{"formula": "monoclinic ordered W0.25Mo0.75", "sg": "P2/m", "case": "ε_[100] = +3%, uniaxial", "xc": "DFT (PBE)", "calculated bandgap energy [eV]": 0.00}
{"formula": "monoclinic AgGaSeTe", "sg": "Cc", "case": "(001) biaxial strain, ε = +2.4%", "xc": "MACE-MPA-0 (machine-learned potential)", "strain-induced change in total energy [meV/atom]": 3.813, "mean in-plane stress (negative in compression) [GPa]": 0.902}
{"formula": "WSeTe", "case": "sheet", "xc": "HSE06@PBE", "calculated bandgap energy [eV]": 1.74}
{"formula": "tetragonal Pb2ZrSnO6 (lead zirconium tin oxide)", "sg": "I4mm", "xc": "MACE-MPA-0 (machine-learned potential)", "V/N [A^3/atom]": 14.7}
{"formula": "Ta8CN7", "sg": "Pm", "xc": "PET-MAD-S 1.6 (machine-learned potential)", "E_f [eV atom⁻¹]": -0.87}
{"formula": "monoclinic Hf8C3N3", "sg": "C2/m", "case": "C2/m ordered phase, 67% dissimilar pairs", "xc": "MS2", "remark": "doubtful: it includes the strain energy of another functional's geometry", "E_f [eV atom⁻¹]": -1.23}
{"formula": "rhombohedral InSb3S6", "sg": "R3m", "xc": "DFT-LDA", "E_f [eV atom⁻¹]": -0.41}
{"formula": "monoclinic Ga7AlP6Sb2", "sg": "Pm", "case": "(001) biaxial strain, ε = -1%", "xc": "GFN1-xTB (tight binding)", "strain-induced change in total energy [meV/atom]": 1.719, "mean in-plane stress (negative in compression) [GPa]": -1.172}
{"formula": "rhombohedral In3ScO6 (indium scandium oxide)", "sg": "R3", "case": "(0001) biaxial strain, ε = -0.75%", "xc": "MACE-MPA-0+D3(BJ) (machine-learned potential)", "strain-induced change in total energy [meV/atom]": 1.371, "mean in-plane stress (negative in compression) [GPa]": -2.299}
{"formula": "orthorhombic germanium monoselenide", "sg": "Pnma", "case": "in the GeS lattice", "xc": "r2SCAN+rVV10", "K_0 [GPa]": 52, "observed": "unstrained GeSe (Pnma): bulk modulus 37.9 GPa"}
{"formula": "ReO3-type tungsten(VI) oxide", "case": "uniaxially strained by -4.5% along [001], zero transverse strain", "xc": "DFT (PBEsol)", "strain-induced change in total energy [meV/atom]": 67.39, "tension-positive uniaxial stress [GPa]": -37.02}
{"formula": "SnPtSe4 (tin platinum selenide)", "case": "two-dimensional crystal, uniaxial strain ε_yy = -1.2%, y in-plane and ⊥ shortest lattice vector", "xc": "DFT (PBE)", "a [Å]": 3.824, "b-axis length [Å]": 6.510, "mean NN distance [Å]": 2.566, "separation of the outermost nuclei along the surface normal [Å]": 3.039, "minimum distance from Pt to its nearest neighbors [Å]": 2.536, "d_max from Pt to its first coordination shell [Å]": 2.541}